{"formula": "Hf6C5As2", "sg": "R-3m", "case": "(0001) surface", "xc": "r2SCAN+rVV10", "E_vac − EF [eV]": 5.7}
{"formula": "GdY₁₇FeGa₅O₃₆", "sg": "Cm", "xc": "DFT-r2SCAN", "remark": "the magnetic order is undecided", "largest atom-resolved magnetic moment [μB]": 6.85, "Js [T]": 0.03, "magnetic energy difference ΔE = E_other − EFM (lowest-energy other order) [meV per magnetic atom]": -6}
{"formula": "ScTe", "sg": "P4/nmm", "xc": "DFT-PBEsol", "total magnetic moment per atom [Bohr magnetons per atom]": 0.0}
{"formula": "Mn₈Ir₉Au₅Al₄", "sg": "P4/mmm", "xc": "DFT-r2SCAN", "enthalpy of formation [eV/atom]": -0.6}
{"formula": "Pb2TiO2F4", "sg": "Aea2", "xc": "DFT-r2SCAN", "enthalpy of formation [eV/atom]": -2.8}
{"formula": "UO₂(SO₄)", "sg": "P2₁/c", "measured": "volume = 15.08 Å³/atom (diffraction)", "xc": "r2SCAN+rVV10", "volume [Å3/atom]": 15}
{"formula": "Cd4SeS3", "sg": "I-42m", "xc": "DFT-r2SCAN", "volume [Å3/atom]": 26}
{"formula": "Ni₉Pd₂B₁₀", "sg": "C2/m", "case": "(001) slab", "xc": "RPBE", "remark": "on (001), next to Pd", "activation barrier Ea for dissociating gaseous CH₄ on the surface, calculated with the RPBE functional [eV]": 1.55, "RPBE transition-state energy for CH₄ dissociation [eV]": 1.55, "dissociative chemisorption energy of CH₄ with fragments on neighbouring sites at the RPBE level [eV]": 1.17}
{"formula": "ZnAu₂SnS₄", "sg": "I4̄", "xc": "r2SCAN+rVV10", "total magnetic moment per atom [Bohr magnetons per atom]": 0.0}
{"formula": "half-Heusler ZrPtSn", "xc": "DFT-r2SCAN", "r2SCAN high-frequency relative permittivity": 15.49}
{"formula": "Li₄CaMg₂Ge₂N₆", "sg": "P1̄", "xc": "DFT-r2SCAN", "volume [Å3/atom]": 11}
{"formula": "Cu16Ta3Nb12WO48", "sg": "P2", "xc": "DFT-r2SCAN", "total magnetic moment per atom [Bohr magnetons per atom]": 0.0}
{"formula": "LiSi6N4", "sg": "Cc", "case": "neutral N vacancy, N-rich", "xc": "DFT-r2SCAN", "E_f [eV]": 4.3}
{"formula": "RbBa3Hf3O8F3", "sg": "P4/nmm", "xc": "r2SCAN+rVV10", "computed VBM–CBM gap [eV]": 4.0}
{"formula": "GeSi3C4", "sg": "I-42m", "xc": "DFT-r2SCAN", "K0 [GPa]": 218}
{"formula": "CaY₆ZrON₇", "sg": "P4/mmm", "xc": "r2SCAN+rVV10", "total magnetic moment per atom [Bohr magnetons per atom]": 0.0}
{"formula": "Mg₂Zr₃Zn₂", "sg": "I4/mmm", "xc": "DFT-r2SCAN", "volume [Å3/atom]": 20}
{"formula": "TiGeO₄", "sg": "P2/c", "xc": "r2SCANh", "computed VBM–CBM gap [eV]": 3.7}
{"formula": "Y₃ZnPO₃F₂", "sg": "R3̄m", "case": "point defect Ca_Y", "xc": "a hydrogen-like model (on r2SCAN's band mass)", "remark": "a hydrogen-like estimate", "acceptor ionisation energy (EA − EV) [eV]": 0.04, "deepest defect level measured from the nearest band edge [eV]": 0.04}
{"formula": "Lu₅Se₆S₂", "sg": "P4₃32", "xc": "DFT-r2SCAN", "elastic shear modulus [GPa]": 24, "modulus of elasticity [GPa]": 61}
{"formula": "ilmenite-type NaNbO3", "sg": "R-3", "xc": "DFT-r2SCAN", "EST (hole) [eV]": 0.89, "single-particle level of the hole polaron measured from the VBM [eV]": 2.55}
{"formula": "La2Si2O7", "sg": "P21/c", "case": "(10-1) surface, against: SiC", "xc": "band alignment (HSE06, as a correction to r2SCAN)", "electron barrier height Φe from cubic SiC calculated with HSE06 [eV]": 2.72, "Ev(cubic SiC) − Ev at the HSE06 level [eV]": 1.53, "minimum band offset relative to cubic SiC at the most stable surface (HSE06) [eV]": 1.53}
{"formula": "Pb₂RhTaO₆", "sg": "Fm3̄m", "xc": "DFT-r2SCAN", "r2SCAN high-frequency relative permittivity": 7.49}
{"formula": "Y2Cu2O5", "sg": "Pnma", "case": "(001) surface", "xc": "DFT-r2SCAN", "specific surface energy [J m⁻²]": 1.0}